DFT results

- Na4RaP2 (space group R-3m), -1% uniaxial strain along [1-100]: DFT-PBEsol calculated smallest direct gap 0.704 eV
- orthorhombic Bi₂OS₂ (space group Ibam, No. 72): HISS+SOC (remark: doubtful: the k-points may have missed a band edge, or a crossing of bands) calculated smallest direct gap 2.101 eV; vs measured: Bi2OS2 (P4/nmm): optical gap 0.99 eV (from a Tauc plot that assumes a direct transition, at an unstated temperature, by diffuse reflectance, on a powder)
- monoclinic CaWO₄ (calcium tungstate) (space group P2/c, No. 13), ε_biax = -0.8% in the (100) plane: DFT-r2SCAN calculated smallest direct gap 4.045 eV
- BeCdSe2 (space group P-4m2), on the lattice of BeZnSe2: TASK calculated smallest direct gap 3.456 eV
- rhombohedral Cd₂BiSbO₆ (space group R-3, No. 148): PBEsol+U+D3(BJ) calculated smallest direct gap 2.603 eV
- tetragonal Ag₂TlPO₄ (space group I-42m, No. 121): DFT-HSE06 calculated smallest direct gap 3.378 eV
- trigonal ordered In₀.₂₅Al₀.₇₅P₀.₇₅As₀.₂₅ (space group P3m1, No. 156), fixed GaAl₃P₃As cell: PBEsol+SOC calculated smallest direct gap 1.599 eV
- orthorhombic ordered BeCdSe₀.₅Te₁.₅ (space group Fmm2, No. 42): DFT-PBEsol calculated smallest direct gap 1.343 eV
- tetragonal ordered Sc₀.₂₅In₀.₂₅Al₀.₅N (space group P-4m2, No. 115), ε_biax = +2.4% in the (001) plane: DFT-HSE06 calculated smallest direct gap 3.251 eV, energy relative to the unstrained cell 8.144 meV/atom, mean in-plane stress, positive in tension 4.231 GPa
- monoclinic Al₂SSeTe (space group Cm, No. 8): DD-RSH-CAM calculated smallest direct gap 2.642 eV
- rhombohedral ordered Cd₀.₅Mg₀.₅S₀.₇₅Se₀.₂₅ (space group R3m, No. 160): evGW0@r²SCAN calculated smallest direct gap 3.146 eV
- cubic Cs₂NaIrF₆ (space group Fm-3m, No. 225): DD-r²SCANH calculated smallest direct gap 7.320 eV
- monoclinic ordered CdI₁.₅Cl₁.₅ (space group C2, No. 5), ε_biax = +3% in the (001) plane: DFT-HSE06 calculated smallest direct gap 3.570 eV
- tetragonal ordered Mg₀.₄Cd₀.₂Zn₀.₄Se (space group I-4m2, No. 119): MS-PBEl calculated smallest direct gap 1.943 eV
- orthorhombic ordered In₀.₂₅Ga₀.₅Al₀.₂₅As (space group Pmm2, No. 25): vdW-DF3-opt1 calculated smallest direct gap 0.249 eV
- YOF (space group Pnma): DFT (LDA) (remark: doubtful: it relaxed to a cell whose proportions differ from the given one's by over 8%) calculated smallest direct gap 5.703 eV; vs measured: YOF (R-3m): band gap 7.2 eV (powder)
- monoclinic SO₃ (sulfur trioxide) (space group P2₁/c, No. 14), ε_biax = +2% in the (010) plane: HSE06+D3(BJ) calculated smallest direct gap 7.849 eV
- Ag2In2SeS3 (space group C2), +0.5% biaxial strain in the (001) plane: DFT (LDA) (remark: doubtful: the gap is so narrow that the bands may be crossed or inverted) calculated smallest direct gap 0.032 eV
- rhombohedral CaGeIn₄O₈ (space group R3m, No. 160): HISS calculated smallest direct gap 3.209 eV
- cubic TaIrGe (space group F-43m, No. 216): DFT-HSE06 calculated smallest direct gap 2.498 eV
- CuInGa4S8 (space group P-42m): DFT-HSE06 calculated smallest direct gap 2.141 eV
- rhombohedral SrThBr₆ (space group R-3, No. 148), (0001) plane strained biaxially by +2%, remaining dimensions unchanged: DFT-r2SCAN calculated smallest direct gap 4.394 eV
- rhombohedral KH₃N₃C₃O₃Cl (space group R3m, No. 160): DFT-HSE06 calculated smallest direct gap 6.260 eV
- trigonal LaAgCdSb₂ (space group P3m1, No. 156), pressure: 4 GPa: DFT-HSE06 calculated smallest direct gap 1.120 eV